Simulation summary

MACE-MPA-0 (machine-learned potential) gives BaHf2LaO6 [P4/mmm] (remark: without LO-TO splitting) a highest zone-center phonon frequency of 619 cm-1.
DFT (PBEsol) gives C7Mo2Si2Ti3 [R3m] (remark: without LO-TO splitting) a highest zone-center phonon frequency of 796 cm-1.
PET-OMAD-S (machine-learned potential) gives ordered InP0.5As0.5 [P-4m2] (remark: without LO-TO splitting) a highest zone-center phonon frequency of 311 cm-1.
DFT (r2SCAN) gives In4Si3GeO14 [Pm] (remark: without LO-TO splitting) a highest zone-center phonon frequency of 1069 cm-1.
DFT (r2SCAN) predicts that Cu2GeO4 [Fddd] (+1% isotropic strain within the (110) plane) (remark: without LO-TO splitting) has a highest zone-center phonon frequency of 776 cm-1.
GFN1-xTB (tight binding) gives SC16 aluminium arsenide (remark: without LO-TO splitting) a highest zone-center phonon frequency of 339 cm-1. When AlAs (zinc blende, F-43m) is measured, the highest zone-centre phonon is 363 cm⁻¹ (Raman).
rev-vdW-DF2 predicts that PdO2 [P63mc] (+0.5% biaxial strain in the (0001) plane) (remark: without LO-TO splitting) has a highest zone-center phonon frequency of 580 cm-1.
DFT (r2SCAN) predicts that F6NiPd [R-3] (shear strain of +0.75% between the [0001] and [11-20] directions) (remark: without LO-TO splitting) has a highest zone-center phonon frequency of 572 cm-1.
DFT (r2SCAN) gives Ba4ZnCd [Cmmm] (-4.5% biaxial strain in the (001) plane) (remark: without LO-TO splitting) a highest zone-center phonon frequency of 112 cm-1.
AM05 gives InPt2Zn [Pmm2] (+1% isotropic strain within the (010) plane) (remark: without LO-TO splitting) a highest zone-center phonon frequency of 201 cm-1.
MACE-MPA-0 (machine-learned potential) predicts that Lu4S [R-3m] (remark: without LO-TO splitting) has a highest zone-center phonon frequency of 289 cm-1.
r2SCAN+D3(BJ) predicts that Sn3S2Se4 [Cm] (+1.5% biaxial strain in the (001) plane) (remark: without LO-TO splitting) has a highest zone-center phonon frequency of 304 cm-1.
DFT (PBEsol) gives Hg3Zn3Se4Te2 [Cm] (remark: without LO-TO splitting) a highest zone-center phonon frequency of 208 cm-1.
DFT (PBEsol) gives MgPd2SrZn2 [P-3m1] (remark: without LO-TO splitting) a highest zone-center phonon frequency of 244 cm-1.
DFT (r2SCAN) predicts that AgIrS2 [P-3m1] (remark: without LO-TO splitting) has a highest zone-center phonon frequency of 332 cm-1.
DFT (PBEsol) gives Cu3O4Sr [Cmmm] (under uniaxial strain of -1.5% in the [010] direction) (remark: doubtful; without LO-TO splitting) a highest zone-center phonon frequency of 560 cm-1.